Computed values

[EAM (force field)] δ-Al3Ni2 (P-3m1): average volume per atom = 13.4 Å3/atom
[CHGNet 0.3.0 (machine-learned potential)] Co3V2O8 (P-1): average volume per atom = 12.9 Å3/atom; vs experiment: Co3V2O8 (Cmce): volume = 11.07 Å³/atom (diffraction)
[rVV10] ZrPt2Se4Te2 (P-3m1, trigonal): average volume per atom = 25.0 Å3/atom
[r²SCAN] NaCd2InSe2S2 (Fmm2, orthorhombic): average volume per atom = 27.7 Å3/atom